ordered BeGe0.6Si0.4N2 (Cm) | DFT-PBE | calculated smallest direct gap 3.88 eV
BeSO4 (Pc) | DFT-PBE | atomic volume 12.2 A^3/atom [experiment: BeSO4 (I-4): volume = 11.59 Å³/atom (diffraction)]
FeO (C2/m) | r2SCAN+U | ΔH_f -1.34 eV atom⁻¹ [experiment: FeO (wüstite, Fm-3m): formation enthalpy = -272 kJ/mol (298.15 K, actual composition about Fe0.95O)]
NaCoS2 (I-42d) | DFT-r2SCAN | atomic volume 19.6 A^3/atom
SiH2F2·H2O (Cc) | r2SCAN+D4 | calculated bandgap 7.16 eV
Y3Zn (Pm-3m) | DFT-r2SCAN | bulk modulus 45 GPa
MnVO3-I | r2SCAN+U+rVV10 | crystal density 4.86 g/cm³
LiCrS2 (Fd-3m) | r2SCAN+rVV10 | atomic volume 15.6 A^3/atom [experiment: LiCrS2 (P-3m1): volume = 15.57 Å³/atom (diffraction)]
LiCuAs (P4/nmm) | r2SCAN+rVV10 | crystal density 5.01 g/cm³ | energy above the lowest-energy combination of other phases 116 meV/atom | cohesive energy 3.25 eV atom⁻¹ | DOS at the Fermi level 0.48 per eV per atom
CuAlSnS4 (Cmcm) | DFT-HSE06 | calculated smallest direct gap 0.25 eV
Fe4H (I-42m) | DFT-r2SCAN | ΔH_f 0.02 eV atom⁻¹
RbFe4Ni3As2 (R-3m) | DFT-r2SCAN | crystal density 6.55 g/cm³ | cohesive energy 4.12 eV atom⁻¹ | DOS at the Fermi level 0.72 per eV per atom